{"compound": "FeCo2Ir2ZnGa2", "space_group": "P4mm", "system": "m/n superlattice, m = 1, n = 1", "method": "HSE06", "remark": "doubtful: it includes the strain energy of another functional's geometry", "formation enthalpy [eV atom⁻¹]": -0.38}
{"compound": "Zn2Cd2SSeTe2", "space_group": "P-4", "system": "m/n superlattice, m = 2, n = 2", "method": "r²SCAN", "atomic volume [Å3/atom]": 27.6}
{"compound": "Ga2AlInSe2S2", "space_group": "P3m1", "system": "m/n superlattice, m = 2, n = 2", "method": "SevenNet-0+D3(BJ) (machine-learned potential)", "formation enthalpy [eV atom⁻¹]": -0.65}
{"compound": "NiTi martensite", "method": "PET-OMat-S (machine-learned potential)", "atomic volume [Å3/atom]": 13.7, "experiment": "volume 13.73 Å³/atom (diffraction)"}